- LuAgTa4O12 (P-1): PET-MAD-S 1.6 (machine-learned potential) (remark: without LO-TO splitting) ω_max(Γ) 851 1/cm
- anatase-type ZrO2: DFT (LDA) (remark: without LO-TO splitting) ω_max(Γ) 637 1/cm [experiment: ZrO2 (monoclinic, P21/c): highest zone-centre phonon = 753 cm⁻¹ (powder, Raman spectroscopy)]
- WMo3S8 (Pmm2): PET-OMAD-S+D3(BJ) (machine-learned potential) (remark: without LO-TO splitting) ω_max(Γ) 469 1/cm
- La2InAl2Sb (Imm2): DFT-r2SCAN (remark: without LO-TO splitting) ω_max(Γ) 334 1/cm
- Sc2GaN3 (P-3m1), -2.25% biaxial strain in the (0001) plane: MACE-MPA-0 (machine-learned potential) (remark: without LO-TO splitting) ω_max(Γ) 652 1/cm
- HgZnTe2 (P3m1): Stillinger-Weber (force field) (remark: without LO-TO splitting) ω_max(Γ) 266 1/cm
- GeSnBr4 (P4/nmm): rVV10 (remark: without LO-TO splitting) ω_max(Γ) 275 1/cm
- HfSeTe, sheet, +2.4% biaxial strain in its plane: DFT-PBE (remark: without LO-TO splitting) ω_max(Γ) 194 1/cm
- TiTaSi (Ima2): MACE-MPA-0 (machine-learned potential) (remark: without LO-TO splitting) ω_max(Γ) 343 1/cm
- Mn2PdAu (Fm-3m): DFT (LDA) (remark: not the ground state; without LO-TO splitting) ω_max(Γ) 203 1/cm
- ScInAl2N4 (P3m1), -1.5% biaxial strain in the (11-20) plane: DFT-PBE (remark: without LO-TO splitting) ω_max(Γ) 785 1/cm
- GeSi3O8 (C2), under 8 GPa: DFT-PBEsol (remark: without LO-TO splitting) ω_max(Γ) 1108 1/cm
- tetragonal BiOBr (P4/nmm), +1.5% uniaxial strain along [100], other dimensions held: r2SCAN+D3(BJ) (remark: without LO-TO splitting) ω_max(Γ) 467 1/cm
- AlCu (P-6m2), uniaxial strain ∥ [1-100]: +2%: DFT-PBEsol (remark: without LO-TO splitting) ω_max(Γ) 333 1/cm
- InAl (Pm-3m): MACE-MPA-0 (machine-learned potential) (remark: without LO-TO splitting) ω_max(Γ) 148 1/cm
- MgGeN2 (P3m1), shear strain of +6.75% between the [1-100] and [0001] directions: DFT-PBE (remark: without LO-TO splitting) ω_max(Γ) 794 1/cm
- HgZnSeTe (R3m), +2.4% (0001) biaxial strain, out-of-plane dimension fixed: Stillinger-Weber (force field) (remark: without LO-TO splitting) ω_max(Γ) 280 1/cm
- PdPtNi2 (R-3m): PET-OMat-S (machine-learned potential) (remark: without LO-TO splitting) ω_max(Γ) 249 1/cm
- InGaSe2 (P4/mmm): PET-OMAD-S (machine-learned potential) (remark: without LO-TO splitting) ω_max(Γ) 155 1/cm
- SrCaHf2O6 (P4/mmm), constrained to the SrPbHf2O6 lattice: SevenNet-0+D3(BJ) (machine-learned potential) (remark: without LO-TO splitting) ω_max(Γ) 793 1/cm
- HfLi (P-6m2): DFT-PBE (remark: without LO-TO splitting) ω_max(Γ) 321 1/cm
- rock-salt YN (Fm-3m): PET-OMat-S (machine-learned potential) (remark: without LO-TO splitting) ω_max(Γ) 168 1/cm
- PbAsO3 (Fm-3m), under 2 GPa: DFT-PBEsol (remark: without LO-TO splitting) ω_max(Γ) 609 1/cm
- TiTa (Cmmm), uniaxial strain ∥ [100]: -2.4%: PET-OMAD-S (machine-learned potential) (remark: without LO-TO splitting) ω_max(Γ) 179 1/cm
- graphite (C) (P63/mmc), +2% equibiaxial strain in (0001): rVV10 (remark: without LO-TO splitting) ω_max(Γ) 1385 1/cm [experiment: unstrained C (graphite, P63/mmc): highest zone-centre phonon = 1588 cm⁻¹ (E2u intralayer mode, IR active, infrared reflectance)]
- TiZrC2 (P63mc): PET-MAD-S 1.6 (machine-learned potential) (remark: without LO-TO splitting) ω_max(Γ) 678 1/cm
- SiSn (R-3m), +2% equibiaxial strain in (11-20): TPSS (remark: without LO-TO splitting) ω_max(Γ) 416 1/cm
- GdLaRu4Si4 (Cmmm): MACE-MPA-0 (machine-learned potential) (remark: without LO-TO splitting) ω_max(Γ) 360 1/cm
- BeHg2Zn2O5 (C2/m): MACE-MPA-0 (machine-learned potential) (remark: without LO-TO splitting) ω_max(Γ) 850 1/cm
- Ba2PbHfO6 (P4/mmm): SevenNet-0+D3(BJ) (machine-learned potential) (remark: without LO-TO splitting) ω_max(Γ) 685 1/cm
- InAl3As4 (P-43m), uniaxial strain ∥ [001]: +0.75%: DFT-PBE (remark: without LO-TO splitting) ω_max(Γ) 352 1/cm
- Ba2Cu2CS (P-6m2): PET-MAD-S 1.6 (machine-learned potential) (remark: without LO-TO splitting) ω_max(Γ) 301 1/cm